{"formula": "CoNiB", "sg": "Ima2", "case": "-1.5% biaxial strain in the (001) plane", "xc": "MACE-MPA-0 (machine-learned potential)", "energy difference ΔE with respect to the unstrained lattice [meV/atom]": 4.885, "⟨σ∥⟩ (tension positive) [GPa]": -6.072}
{"formula": "ordered In0.5Ga0.5Se0.5Te0.5", "sg": "Ima2, #46", "xc": "r2SCAN", "V/N [Å^3/atom]": 28.6}
{"formula": "AlGa2As3", "sg": "Imm2, #44", "case": "+1.6% uniaxial strain along [010]", "xc": "r2SCAN", "V/N [Å^3/atom]": 23.1}
{"formula": "La2ZnP2Te", "sg": "P-6m2, #187", "case": "-0.75% biaxial strain in the (0001) plane", "xc": "PET-MAD-S 1.6 (machine-learned potential)", "lowest optical-branch frequency at the BZ center (negative for an imaginary mode) [cm^-1]": 33.15}
{"formula": "HfNi3Si3Ge", "sg": "Pm", "xc": "PET-OMat-S (machine-learned potential)", "bulk modulus B [GPa]": 140}
{"formula": "Sc4YN5", "sg": "C2/m, #12", "xc": "PBEsol", "remark": "without LO-TO splitting", "highest phonon wavenumber at q = 0 (without LO–TO splitting) [cm^-1]": 613}
{"formula": "Zr7As4O8", "sg": "P-1", "xc": "PBEsol", "formation energy from the elements [eV atom⁻¹]": -2.34}
{"formula": "arsenolamprite (arsenic)", "xc": "PBE+D3", "D(E) averaged from about 0.4 eV below to about 0.4 eV above EF [states/eV per atom]": 0.092}
{"formula": "Hg3SSeTe", "sg": "P3m1, #156", "xc": "Stillinger-Weber (force field)", "V/N [Å^3/atom]": 28.7}
{"formula": "ordered Ta0.5Nb0.5P", "sg": "P-6m2, #187", "xc": "PET-OMat-S (machine-learned potential)", "V/N [Å^3/atom]": 16.1}
{"formula": "ordered Si0.1Ge0.9", "sg": "Cm, #8", "xc": "PET-OMAD-S (machine-learned potential)", "bulk modulus B [GPa]": 67}
{"formula": "VSeO4", "sg": "P2_1/c, #14", "case": "spins alternating (010) planes", "xc": "r2SCAN", "ρ_calc [g/cm³]": 4.157}
{"formula": "ordered Ga0.5Al0.5Sb", "sg": "P-4m2, #115", "xc": "TPSS", "V/N [Å^3/atom]": 29.7}
{"formula": "ZnHgCdS3", "sg": "P3m1, #156", "case": "-3.6% biaxial strain in the (0001) plane, other dimensions held", "xc": "Stillinger-Weber (force field)", "lowest optical-branch frequency at the BZ center (negative for an imaginary mode) [cm^-1]": 62.25}
{"formula": "NiAs-type chromium(II) telluride", "sg": "P6_3/mmc, #194", "case": "no spin", "xc": "PBEsol", "D(E) averaged from about 0.4 eV below to about 0.4 eV above EF [states/eV per atom]": 1.037}
{"formula": "Si4CSn3", "sg": "Pm, #6", "case": "at 0.5 GPa", "xc": "r²SCAN+rVV10", "V/N [Å^3/atom]": 21.7}
{"formula": "ordered AlSe0.5S0.5", "sg": "P-3m1, #164", "xc": "GW (G0W0@PBE)", "theoretical band gap [eV]": 2.13}
{"formula": "PdTi", "sg": "Pm-3m, #221", "case": "on the lattice of HfPd", "xc": "MACE-MPA-0 (machine-learned potential)", "GH [GPa]": 16.47, "E_Hill [GPa]": 45.97, "C11 [GPa]": 84.20, "C12 [GPa]": 67.40, "C44 [GPa]": 25.80, "Poisson's ratio from the Hill-averaged bulk and shear moduli": 0.395}
{"formula": "rhombohedral chromic chloride", "xc": "rVV10", "V/N [Å^3/atom]": 22.2, "experiment": "CrCl3 (P3212): volume = 22.60 Å³/atom (diffraction)"}
{"formula": "ordered ReS0.5Se0.5Te", "sg": "P3m1, #156", "case": "on the lattice of W2SSeTe2", "xc": "r²SCAN+rVV10", "D(E) averaged from about 0.2 eV below to about 0.2 eV above EF [states/eV per atom]": 0.972}
{"formula": "ZnPbO2", "sg": "P4mm, #99", "xc": "rVV10", "theoretical min. direct gap [eV]": 1.724}
{"formula": "NaCl-type zirconium monoarsenide", "xc": "PBEsol", "D(E) averaged from about 0.2 eV below to about 0.2 eV above EF [states/eV per atom]": 0.495, "average Fermi velocity [10⁵ m/s]": 7.373}
{"formula": "ordered K0.5Li0.5TaO3", "sg": "R3, #146", "xc": "PBE", "average electron effective mass [mₑ]": 0.93}
{"formula": "ordered ZnSn0.5Ge0.5N2", "sg": "Pc, #7", "xc": "HSE06@PBE", "theoretical band gap [eV]": 1.88}
{"formula": "ZrAg2BaTe4", "sg": "Cmm2, #35", "case": "+1% uniaxial strain along [100]", "xc": "SevenNet-l3i5 (machine-learned potential)", "energy difference ΔE with respect to the unstrained lattice [meV/atom]": 0.173, "applied uniaxial stress (σ > 0 for tension) [GPa]": 0.163}
{"formula": "ordered YSc0.5In0.5N2", "sg": "Cm, #8", "case": "+2% biaxial strain in the (001) plane, other dimensions held", "xc": "PBEsol", "remark": "without LO-TO splitting", "highest phonon wavenumber at q = 0 (without LO–TO splitting) [cm^-1]": 562}
{"formula": "VWS2Te2", "sg": "P-6m2, #187", "xc": "PET-OMat-S (machine-learned potential)", "remark": "doubtful: it includes the strain energy of another functional's geometry", "formation energy from the elements [eV atom⁻¹]": -0.45}
{"formula": "Co2La2O3Se2", "sg": "I4/mmm, #139", "case": "no spin", "xc": "LDA", "remark": "doubtful: it includes the strain energy of another functional's geometry", "energy difference ΔE relative to the calculation started from ferromagnetic (FM) order [meV per Co atom]": -182.0}
{"formula": "spinel VMg2O4", "case": "spins ferromagnetic", "xc": "revPBE", "remark": "doubtful: the average over energy may be far from the value at the Fermi level itself, and can even change the other way", "D(E) averaged from about 0.4 eV below to about 0.4 eV above EF [states/eV per atom]": 0.367}
{"formula": "Ni2CoRuGe4", "sg": "Pm, #6", "xc": "PBEsol", "formation energy from the elements [eV atom⁻¹]": -0.33}
{"formula": "HgZn7SeTe7", "sg": "Pm", "xc": "PET-OMat-S (machine-learned potential)", "GH [GPa]": 20.21, "E_Hill [GPa]": 52.17, "Poisson's ratio from the Hill-averaged bulk and shear moduli": 0.291, "polycrystalline longitudinal sound velocity [km s⁻¹]": 3.466, "transverse acoustic velocity vT in polycrystalline form [km s⁻¹]": 1.882, "Debye temperature ΘD from the average sound velocity [K]": 202.0}
{"formula": "ordered Ge0.25Sn0.375Si0.375", "sg": "R3m, #160", "case": "at 1.5 GPa", "xc": "PBEsol", "a-axis lattice constant [angstrom]": 4.155, "unit-cell parameter c [angstrom]": 40.68, "ρ_calc [g/cm³]": 4.796, "mean nearest-neighbour distance [angstrom]": 2.495, "shortest Sn–X distance (X in the first shell) [angstrom]": 2.558, "maximum first-shell Sn–neighbour separation r_max [angstrom]": 2.634}